Simulation summary

formula  symmetry  system  experimental value  theory  remark  result
Ag2TlSb  P-6m2  -  -  anisotropic Eliashberg theory in PBEsol  -  superconducting transition temperature from anisotropic Eliashberg theory 0.8 K
TeTh  P$\bar{6}$m2  -  -  r²SCAN+rVV10  -  magnetic moment per atom 0.0 Bohr magnetons per atom
Pb$_3$Ra  P6$_3$/mmc  -  -  GGA-PBEsol  -  magnetic moment per atom 0.0 Bohr magnetons per atom
α-Ga2O3  R-3c  temperature: 300  Ga2O3 (β, C2/m): thermal conductivity = 21 W/(m K)  Boltzmann equation in PBEsol  -  average κ$_L$ (PBEsol, 300 K) 14.67 W/(m K)
BaLa2ZnO5  I4/mcm  -  -  HSE  -  computed direct band gap 4.93 eV
Cs2PbBi2Te5  R3m  -  -  r²SCAN+rVV10  -  minimum optical phonon frequency at q = 0 20 1/cm; highest Γ-point phonon frequency including LO–TO splitting 142 1/cm; mean polar phonon frequency 59 1/cm
BiSSbSe$_2$  R3m  -  -  r²SCAN, of the electrons alone, at long wavelengths  -  birefringence Δn 0.980; real part of the refractive index 4.092
KVBr6  R-3  -  -  r²SCAN+rVV10  -  volume 29 Å3/atom
ordered Ba$_{0.25}$Ca$_{0.75}$Hg  P4/mmm  -  -  r²SCAN  -  electrical resistivity at 300 K 22 μΩ·cm
paolovite (Pd$_2$Sn)  -  pH: 7  -  a Pourbaix diagram (r²SCAN, with tabulated energies of ions and oxides)  -  Gibbs free energy relative to the stable Pourbaix phases at 1.23 V and pH 7 1.87 eV per atom; fraction of non-O, non-H atoms dissolved or released as gas at pH 7 and 1.23 V 0.0 %; volume of O-bearing solid corrosion products normalized to the volume of material consumed (pH 7, 1.23 V) 1.7
LuTe$_3$Y  R$\bar{3}$  -  -  HSE  -  computed energy band gap 1.8 eV
OsTaV$_2$  F$\bar{4}$3m  -  -  r²SCAN  -  volume 15 Å3/atom
AlGaPt  P4/nmm  -  -  r²SCAN, from the optical spectrum  -  conduction-electron plasma energy 7.60 eV
ClO$_3$STl  P$\bar{3}$m1  -  -  r²SCAN  -  maximum phonon frequency ω$_{max}$ at the Gamma point (no NAC) 1245 1/cm
As$_2$Cl$_9$Rb$_3$  P$\bar{3}$m1  -  -  r²SCAN+rVV10  -  volume 28 Å3/atom
C$_2$CoZr  Amm2  -  -  a learned potential, at 300 K with vibrations, on a structure that the potential relaxed and DFT didn't  -  MLIP atomic volume at 300 K with phonon contributions 10.60 Å3/atom
CoFeZr  Imma  -  -  r²SCAN  -  crystal density 7.89 g cm⁻³; decomposition energy ΔE$_d$ (compound minus competing phases) 47 meV per atom; cohesive energy of the solid 5.24 eV per atom; D(E$_F$) 0.73 per eV per atom
Al$_2$C$_2$Ca  P$\bar{3}$m1  -  -  r²SCAN with independent particles and HSE06's gap, where absorption reaches 1 per μm  by direct transitions alone, 1.18 eV above the indirect gap  absorption onset (α = 1 μm⁻¹) 2.77 eV
CoPaRuSi$_2$  I$\bar{4}$m2  -  -  r²SCAN  -  volume 15 Å3/atom
InLiMg$_2$S$_4$  P2/m  -  -  r²SCAN  -  ion-clamped dielectric constant (r²SCAN) 5.94
AcCs$_2$LaO$_4$  P$\bar{3}$m1  -  -  G0W0 from r²SCAN  -  smallest direct quasiparticle gap from G0W0 on top of r2SCAN 4.70 eV; ΔE$_g$ (direct minus fundamental, G0W0 from r²SCAN) 0.00 eV
CuGaMg  Imma  -  -  r²SCAN  -  magnetic moment per atom 0.0 Bohr magnetons per atom
AsGe$_3$Se$_5$Tl  P1  -  -  r²SCAN+rVV10  -  formation energy from the elements -0.3 eV per atom
orthorhombic perovskite HfO$_3$Sr  Pnma  -  -  r²SCAN  without LO-TO splitting  highest phonon wavenumber at q = 0 (without LO–TO splitting) 813 1/cm